First-principles data

Task: estimate the DFT-LDA result for monoclinic Cd3PbSe4 [Cm] (+1.2% biaxial strain parallel to (100)).
Answer: cell volume per atom 27.8 Å³ per atom

Q: What does r2SCAN meta-GGA give for trigonal Mg3SSeTe [P3m1]?
A: The cell volume per atom is 27.2 Å³ per atom.

Q: What does DFT (PBE) give for trigonal TiHgNSb [P3m1]?
A: The cell volume per atom is 24.5 Å³ per atom.

Task: estimate the DFT-LDA result for rhombohedral PbSiAs2 [R3m] (+1.5% biaxial strain parallel to (0001)).
Answer: cell volume per atom 28.8 Å³ per atom

Q: What does PET-OMAD-S (machine-learned potential) give for ScAl3C3 [P63/mmc] (+1.5% biaxial strain in the (0001) plane)?
A: The cell volume per atom is 11.8 Å³ per atom.
In experiments on unstrained ScAl3C3 (P63/mmc), the volume is 11.68 Å³/atom (diffraction).

Q: What does DFT (PBE) give for monoclinic Ni4Co4Si3Ge [Pm] (uniaxially strained by +2% along [010])?
A: The cell volume per atom is 11.1 Å³ per atom.

Task: estimate the DFT (PBE) result for w-BN (+1.5% biaxial strain parallel to (0001)).
Answer: cell volume per atom 6.2 Å³ per atom
When unstrained BN (F-43m) is measured, the volume is 5.91 Å³/atom (diffraction).

Task: estimate the DFT (PBE) result for monoclinic In2PdPt [C2/m].
Answer: cell volume per atom 18.8 Å³ per atom